Q: What does DFT-PBEsol give for Ta3Nb2VC6 [C2/m]?
A: The V/N is 10.7 A^3/atom.

Task: estimate the EAM (force field) result for W [Pm-3n].
Answer: V/N 16.6 A^3/atom
Experimentally, it has a volume of 16.42 Å³/atom (diffraction).

Q: What does MACE-MPA-0 (machine-learned potential) give for BaSrLi2Bi2Te6 [Pm]?
A: The V/N is 34.6 A^3/atom.

Q: What does r²SCAN+SOC give for Sc4Pt2CuZn [C2/m]?
A: The V/N is 17.6 A^3/atom.